Crystal; Space group; Theory; Result; measured
covellite copper(II) sulphide; -; BLYP; "lattice constant a 3.886 Å; lattice constant c 16.974 Å"; a = 3.792, c = 16.34 Å (covellite, 298 K, X-ray diffraction)
Li2BeF4; R-3; revPBE+D3; "lattice constant a 13.390 Å; lattice constant c 8.975 Å"; a = 13.281, c = 8.888 Å (X-ray diffraction)
double perovskite lanthanum magnesium titanate; -; r²SCAN; "lattice constant a 5.558 Å; lattice constant b 5.588 Å; lattice constant c 9.624 Å; cell angle β 125.19 degrees"; a = 5.564 Å (powder XRD, on the paper's own axes)
monoclinic Ni3Sn4; C2/m; HSE06+D3; "lattice constant a 12.044 Å; lattice constant b 3.906 Å; lattice constant c 5.166 Å; cell angle β 105.00 degrees"; a = 12.214, b = 4.06, c = 5.219 Å (diffraction, on the paper's own axes)